{"compound": "Na4MgTe2Cl2", "space_group": "I4/mmm, #139", "system": "(100) facet, 11.8 Å thin film", "method": "HSEsol", "theoretical smallest valence-to-conduction band gap at the same k-point [eV]": 2.598}
{"compound": "In5GaTe3Se3", "space_group": "Cm, #8", "system": "two-dimensional (2D) nanosheet, 1L", "method": "r2SCAN", "theoretical smallest valence-to-conduction band gap at the same k-point [eV]": 1.970}
{"compound": "HfS2 (hafnium disulfide)", "system": "two-dimensional (2D) nanosheet", "method": "GLLB-SC", "theoretical energy band gap [eV]": 2.29}
{"compound": "ScInO3", "space_group": "R3c, #161", "system": "neutral O vacancy (V_O), vs. pure elements, 40 atoms/cell", "method": "r2SCAN", "formation energy [eV]": 4.97}
{"compound": "HgSbSe2S", "system": "two-dimensional (2D) nanosheet", "method": "PBEsol", "harmonic mean of the directional hole effective masses [m_e]": 0.258, "mixing energy relative to isostructural HgSbS3 and HgSbSe3 sheets [meV atom⁻¹]": 2.685}
{"compound": "Al7P3Sb2As2", "space_group": "P1, #1", "method": "PET-OMat-S (machine-learned potential)", "heat of formation [eV/atom]": -0.42}
{"compound": "orthorhombic tin selenide", "space_group": "Pnma, #62", "system": "two-dimensional (2D) nanosheet, 3-layer", "method": "HSE06@PBE", "remark": "doubtful", "theoretical energy band gap [eV]": 1.20, "measured": "SnSe (alpha phase monolayer, staggered black-phosphorus type, Pnma): band gap 2.12 eV (monolayer, film, 4.2 K, scanning tunneling spectroscopy)"}
{"compound": "half-Heusler LuNiSb", "system": "(110) facet, 10.9 Å thin film", "method": "PBE", "WF [eV]": 3.61}